Computed values

manganous sulfide (No. 194) was studied in hybrid DFT (HSE06), where its magnetic moment equals 0.00 μB per atom. Within GW (G0W0@LDA), Al3SbAs2 (P3m1) (+2.25% shear strain between [11-20] and [1-100]) is found to have a calculated minimum direct band gap of 0.880 eV. Within DFT (PBE), TiNbAl2 (No. 123) (remark: without LO-TO splitting) is found to have a highest-frequency Γ mode without LO–TO splitting of 304 cm-1. Within DFT (PBE), LiFe6Si4 (No. 166) is found to have a largest local magnetic moment (spin contribution) of 1.800 Bohr magnetons. Zn5S4Se (No. 160) was studied in PET-OMAD-S (machine-learned potential) (remark: without LO-TO splitting), where its highest-frequency Γ mode without LO–TO splitting equals 337 cm-1. Ga5P2As3 (No. 160) was studied in SevenNet-0 (machine-learned potential), where its atomic volume equals 22.5 Å³/atom. Within rVV10, GaAsP2S6 (R3) is found to have an E_form of -0.29 eV atom⁻¹. BiIn3Se2Te4 (No. 160) was studied in rev-vdW-DF2, where its volumetric mass density equals 6.784 g/cc, its average nearest-neighbor distance equals 2.933 Å, its a-axis lattice constant equals 4.231 Å, its c equals 57.86 Å and its average nearest-neighbor distance at the 6-coordinate In site equals 2.971 Å. TiPtNi2Si4 (No. 6) (P = 5 GPa) was studied in DFT (LDA), where its a-axis lattice constant equals 5.572 Å, its cell parameter along the b axis equals 2.971 Å, its c equals 6.231 Å, its volumetric mass density equals 7.610 g/cc, its average nearest-neighbor distance equals 2.348 Å and its shortest Pt nearest-neighbour distance equals 2.439 Å. Within GW (G0W0@LDA), TiZrO4 (No. 115) is found to have a calculated Eg of 3.86 eV. Experimentally, TiZrO4 (alloy, Pbcn) has a band gap of 3.65 eV (diffuse reflectance at room temperature). Within DFT (PBE), La4MgOS6 (P63mc) is found to have a me* of 2.38 m₀. SnSi11 (Pmm2) was studied in PBE0@PBE, where its calculated minimum direct band gap equals 1.503 eV.